| crystal | symmetry | system | expt. | functional | remark | result |
|---|---|---|---|---|---|---|
| Y2GeBr2 | R-3m, rhombohedral | - | - | MS2 | - | theoretical direct band gap 0.626 eV |
| magnesium metasilicate (MgSiO3) | C2/m, monoclinic | biaxial ε_∥ = +2.4%, (001) plane | unstrained MgSiO3 (enstatite, Pbca): band gap 8.8 eV (300 K, normal-incidence specular reflectance) | PBEsol | - | theoretical direct band gap 4.383 eV |
| tetragonal PbTiO3 | P4mm | +4.5% biaxial strain in the (110) plane, other dimensions held | - | HSE06 | doubtful: it relaxed to a cell whose proportions differ from the given one's by over 8% | theoretical direct band gap 4.059 eV; strain-induced change in total energy 27.03 meV per atom; mean in-plane normal stress in the tension-positive convention 6.973 GPa |
| In2C3N6 | C2/m, monoclinic | - | - | optB88-vdW | - | theoretical direct band gap 1.559 eV |
| HfAuAl | F-43m, cubic | - | - | HSE06 | - | theoretical direct band gap 1.156 eV |
| CdI2-type silicon disulfide | P-3m1, trigonal | - | - | HSE06+D3(BJ) | - | theoretical direct band gap 2.876 eV |
| tetragonal LaVO4 | I41/amd | +3% uniaxial strain along [001], other dimensions held | - | SCAN0 | - | theoretical direct band gap 5.511 eV |
| K4NiSb2S8 | P-1 | on the lattice of K4NiP2S8 | - | HSE06 | - | theoretical direct band gap 2.795 eV |
| LaTeO3F | P-1 | +1% uniaxial strain along [100] | - | HSE06 | - | theoretical direct band gap 5.119 eV |
| Hg2Zn3S2Te3 | R3m, rhombohedral | - | - | HSE06 | - | theoretical direct band gap 0.181 eV |
| ScNiAs | F-43m, cubic | - | - | HSE06 | - | theoretical direct band gap 1.684 eV; directionally averaged hole effective mass (harmonic mean) 0.232 m_0 |
| LaCO3F | P-62m, hexagonal | +3.6% [0001]/[11-20] shear strain | - | HISS+SOC | - | theoretical direct band gap 8.135 eV |
| calcium indate (CaIn2O4) | P21/m, monoclinic | - | CaIn2O4 (orthorhombic, Pnma): band gap 3.88 eV (powder, diffuse reflectance) | PBEsol | - | theoretical direct band gap 2.219 eV |
| SrAl4S7 | C2/c, monoclinic | ε = +2% along [010], all other strain components zero | - | HSE06 | - | theoretical direct band gap 3.765 eV |
| ZnIn2O4 | Imma | on the lattice of ZnGa2O4 | - | PBEsol | - | theoretical direct band gap 0.885 eV |
| KMgCuSe2 | P2/c, monoclinic | external pressure of 2 GPa | - | DSH | - | theoretical direct band gap 4.192 eV |
| LiRbS | P42/mmc | - | - | evGW0@r2SCAN | - | theoretical direct band gap 3.809 eV |
| In5Al2P4As3 | R3m, rhombohedral | constrained to the Ga5Al2P4As3 lattice | - | rev-vdW-DF2 | - | theoretical direct band gap 1.260 eV |
| phenacite-type germanium nitride | - | - | - | M05-2X | - | theoretical direct band gap 7.131 eV |
| Y2ScInN4 | P4/mmm | -1% biaxial strain in the (001) plane | - | M06-2X | doubtful | theoretical direct band gap 4.278 eV |
| CsLiS | P4/nmm, tetragonal | - | - | PBE0 | - | theoretical direct band gap 4.253 eV |
| In2SnS5 | P1 | on the lattice of In2SnSe5 | - | v2-sregTM | - | theoretical direct band gap 1.687 eV |
| NaMgP | R-3m, rhombohedral | constrained to the NaMgAs lattice | - | HSE06 | - | theoretical direct band gap 2.063 eV |
| aluminum phosphide (AlP) | P42/mnm, tetragonal | ε = +3% along [001], all other strain components zero | unstrained AlP (cubic, F-43m): smallest direct gap 3.6 eV (4.2 K, at Γ point) | evGW@r2SCAN | - | theoretical direct band gap 2.519 eV |
| double perovskite MgLa2GeO6 | - | under uniaxial strain of +1% in the [11-20] direction | - | HSE12+SOC | doubtful: the cells may differ in a second way, such as a distortion that only some of them made, so their differences needn't come from the stated change | theoretical direct band gap 6.054 eV; strain-induced change in total energy 0.715 meV per atom |
| Ga4NP2As | P-4m2, tetragonal | - | - | vdW-DF3-opt1 | - | theoretical direct band gap 0.230 eV |
| wolframite-type ScNbO4 | P2/c | +2% biaxial strain in the (001) plane | ScNbO4 (P2/c): optical gap 4.8 eV (from a fit with excitons, not a Tauc plot, at room temperature, by diffuse reflectance, on a powder) | r2SCAN0 | - | theoretical direct band gap 6.246 eV |
| ReAlSn | P4/nmm | - | - | HSE06 | - | theoretical direct band gap 1.262 eV |
| BaCu2Se2 | I41/amd | - | BaCu2Se2 (Pnma): band gap 1.63 eV (diffuse reflectance) | LC-ωPBE | - | theoretical direct band gap 7.281 eV |
| SnSb2Te4 | R-3m, rhombohedral | biaxial ε_∥ = -1.2%, (0001) plane | - | LDA | - | theoretical direct band gap 0.272 eV |
| aluminum sulfide (Al2S3) | C2/m, monoclinic | - | Al2S3 (P61): band gap 4.1 eV | LDA | - | theoretical direct band gap 1.779 eV |
| CsRbCd2As2 | P4mm | - | - | HSE06 | - | theoretical direct band gap 0.936 eV |